r2SCAN gives the Fe5As(010) surface (Cmmm, no. 65) (film thickness 17.8 Å) an electronic DOS in a window of about ±0.2 eV centered on the Fermi energy of 0.705 states/eV per atom, a spin polarization around the Fermi energy of -44.10 % and a largest on-site spin moment of 3.115 μB. HISS predicts that the CoNi2(001) surface (Immm, no. 71) (film thickness 3.7 Å) (remark: doubtful: the cells may be in different spin or electronic states, so their differences needn't come from the stated change) has a workfunction of 3.9 eV. MACE-MPA-0 (machine-learned potential) predicts that the neutral Cd self-interstitial in H8CdCuO4Cl4 (P-1, no. 2) (vs. pure elements, 36 atoms/cell) has an energy of formation of -1.3 eV. HSE06 gives the PdAu6In2(100) surface (C2/m, no. 12) (film thickness 8.9 Å) a calculated E_g of 0.0 eV. r²SCAN+SOC gives the HfZr3Nb(010) surface (P-1, no. 2) (film thickness 21.0 Å) an electronic DOS in a window of about ±0.2 eV centered on the Fermi energy of 1.210 states/eV per atom. OFR2 predicts that a neutral Hf vacancy (11-fold site) in Hf6SiBi2 (P31m) (27-atom cell) has an electronic DOS in a window of about ±0.4 eV centered on the Fermi energy of 0.447 states/eV per atom. MS-B86bl gives the CoPtCu2(100) surface (I4/mmm, no. 139) (film thickness 3.6 Å) an electronic DOS in a window of about ±0.2 eV centered on the Fermi energy of 0.697 states/eV per atom, a spin polarization around the Fermi energy of -51.74 % and a largest on-site spin moment of 2.133 μB. PBEsol predicts that Se substituting for As (4-fold site) in KCd2Zn2As3 (R-3m) (1 in 12) (remark: doubtful) has an energy of substitution of -0.4 eV. PET-OMat-S (machine-learned potential) gives a neutral Li interstitial in Cd7ZnS8 (Imm2) (32-atom cell, from the pure elements) an energy of formation of -0.9 eV. SCAN predicts that SrVAlS4 (P4/nbm, no. 125) has a total magnetic moment per atom of 0.3 μ_B/atom. PBEsol gives the (001) surface of SrN (C2/m) (13.3 Å film) a workfunction of 1.7 eV. r²SCAN+D3(BJ) gives NaCNS (Pnma, no. 62) a volume per atom of 18 Å³/atom. When it is measured, the volume is 19.36 Å³/atom (diffraction). r2SCAN predicts that the ordered Ga0.6Al0.4P0.8Sb0.2(010) surface (Imm2, no. 44) (film thickness 4.0 Å) has an EA of 3.6 eV. r2SCAN predicts that a neutral missing Hf atom (11-fold site) in Hf6NiSe2 (P31m, no. 157) (vs. pure elements, 27 atoms/cell) has an energy of formation of 1.5 eV. vdW-DF3-opt1 gives a freestanding sheet of Ni5AlSe2 (I4/mmm, no. 139) (1 ML) a workfunction of 4.9 eV. LDA predicts that the ordered Mg0.5Cd0.5S0.5Se0.5(11-20) surface (P3m1, no. 156) (film thickness 10.4 Å) has an EA of 4.3 eV. HSE06 predicts that a neutral Ti antisite on the W site in Ti2W (I4/mmm, no. 139) (Ti-rich limit, 27-atom supercell) (remark: doubtful: it includes the strain energy of another functional's geometry) has an energy of formation of 0.0 eV. vdW-DF2 gives a neutral Zn antisite on the Pd site in Sr2PdZn (R3m, no. 160) (vs. pure elements, 28 atoms/cell) (remark: doubtful: it includes the strain energy of another functional's geometry) an energy of formation of 1.3 eV. r²SCAN+rVV10 gives Mo2Te3S (Cm) a mass per unit volume of 6.884 g/cm3, an average distance from each atom to its closest neighbor of 2.562 angstrom, a unit-cell parameter a of 11.92 angstrom, a b-axis length of 6.877 angstrom, a lattice constant c of 8.104 angstrom and a lattice parameter β (conventional cell) of 118.2 degrees. r2SCAN predicts that a neutral missing Se atom (site 2 of 4) in Pb7SnSe8 (P-1, no. 2) (vs. pure elements, 32 atoms/cell) (remark: doubtful) has an energy of formation of 2.4 eV. PBEsol predicts that RbGaF3 (P-1, no. 2) has a B_0 of 19 GPa. r²SCAN+SOC predicts that LaAgZn2 (Fm-3m, no. 225) has a volume per atom of 21 Å³/atom. DD-r²SCANH predicts that Pb4Hf2Ti2SeO11 (P1, no. 1) (near pair) has a calculated largest eigenvalue gap in the neighborhood of the Fermi level of 3.657 eV and a calculated energy gap between occupied and unoccupied states of 3.657 eV. PET-MAD-S 1.6 (machine-learned potential) predicts that the (11-20) surface of Ti2GaC (R-3m) (9.1 Å film) has a surface energy γ of 2.6 J/m^2.